crystal	symmetry	case	functional	remark	result	measured
ZrWC	#156	Ti_Zr, 1 in 9	GGA-PBE	-	density of states within about 0.4 eV of the Fermi level 0.543 states/eV per atom	-
δ-MoN	#186	C_N (site 2 of 2), 1 in 16	GGA-PBE	-	density of states within about 0.4 eV of the Fermi level 0.426 states/eV per atom	-
Na₄SiGeO₆	#8	-	SevenNet-l3i5 (machine-learned potential)	-	shear modulus (Hill average) 29.84 GPa; Young's modulus (Hill average) 76.51 GPa; highest zone-centre vibration of the computed cell 974.9 cm⁻¹; energy of mixing from Na2SiO3 and Na2GeO3 in the Cmc21 structure 2.062 meV/atom; Poisson's ratio (Hill average) 0.282; longitudinal speed of sound in a polycrystal 5.837 km/s	-
Ga₆PNAs₃Sb	#1	Ge_As (site 3 of 3), 1 in 12	r²SCAN	doubtful: it includes the strain energy of another functional's geometry	substitution energy 1.18 eV	-
zinc-blende ZnSe	F-43m	neutral Zn vacancy, 32-atom cell	RPBE	doubtful: the moment doesn't fit the electron count, so bands are partly filled on this k-mesh	calculated widest gap near the Fermi level 1.799 eV; calculated gap between filled and empty levels 0.000 eV	undoped ZnSe (F-43m): band gap 2.6 eV (0 K)
TiMoS₂Se₂	#156	neutral Se_S (next to 3 Ti), 24-atom cell, from the pure elements	PET-MAD-S 1.6 (machine-learned potential)	doubtful: it includes the strain energy of another functional's geometry	defect formation energy 0.51 eV	-
HfMoCN	P3m1	-	DFT-LDA	-	density of states within about 0.4 eV of the Fermi level 0.349 states/eV per atom	-
SbAsI₆	#146	2D slab, 1 layer	DFT-LDA	-	ionization potential 6.00 eV	-
Te₆O₁₁Br₂	#63	-	PBE+D3(BJ)	-	lattice constant a 11.75 Å; lattice constant b 6.913 Å; lattice constant c 15.61 Å	a = 11.816, b = 6.88, c = 15.823 Å (diffraction, on the paper's own axes)
W₄MoN₅	#187	neutral Va_Mo, 40-atom cell	GGA-PBE	-	density of states within about 0.4 eV of the Fermi level 0.475 states/eV per atom	-
baddeleyite-type TiO₂(001) surface	-	7.4 Å film	GGA-PBEsol	-	surface energy 0.88 J/m²	TiO2 (rutile, P42/mnm): mean surface energy 2.2 J/m² (calorimetry)
hcp Pd	P63/mmc	(10-10) surface, 19.2 Å film	r²SCAN	-	surface energy 1.56 J/m²	Pd (fcc, Fm-3m): mean surface energy 2.1 J/m²
SiGe(001) surface	#15	4.8 Å film, hydrogen-capped	r²SCAN	-	distance between the film's outermost nuclei other than H 4.601 Å; shortest distance between two atoms other than H 2.318 Å	-
GaAl₅As₆	#25	Se_As (site 3 of 4), 16.7% Se	PBE+D3(BJ)	-	calculated widest gap near the Fermi level 0.906 eV; calculated gap between filled and empty levels 0.000 eV	-
Y2HfGeO7	Cm	(010) surface, 9.3 Å film	MACE-MPA-0 (machine-learned potential)	-	surface energy 1.19 J/m²	-
tetragonal KHF₂(100) surface	-	8.2 Å film	r²SCAN	-	electron affinity 0.85 eV	-
Ga₃P₂As(010) surface	#44	17.5 Å film	PBE+SOC	-	electron affinity 4.22 eV	-
B1 YAs	-	neutral Va_Y, 32-atom cell, Y-rich	PET-OMAD-S (machine-learned potential)	-	defect formation energy 6.11 eV	-
Cd₂ZnSeTe₂	#156	S_Se, 1 in 4	GGA-PBEsol	-	lattice constant a 4.383 Å; lattice constant c 10.76 Å; mean distance from the doped site to its 4 nearest neighbours 2.569 Å; change in volume per atom -1.032 %	-
1T-TaS₂	-	2D slab, 2 layers	optB88-vdW	-	work function 5.35 eV	TaS2 (P-3m1): work function 5.2 eV
Mg3NiC4	Immm	(010) surface, 10.8 Å film	r²SCAN	doubtful: it includes the strain energy of another functional's geometry	surface energy 1.22 J/m²	-
AlB₃P₄	#12	2D slab, 2 layers	r²SCAN	-	electron affinity 4.91 eV	-
alpha-PbO2-type SnO₂(001) surface	#60	5.3 Å film	DFT-LDA	-	calculated smallest direct gap 1.009 eV	SnO2 (Pbcn): band gap 3.74 eV (film, optical transmission)
Li₂CuW₂O₈	#2	-	PBE0	-	largest spin moment on one atom 0.765 μB	ordered moment 0.65 μB (for Cu, 1.5 K, neutron powder diffraction)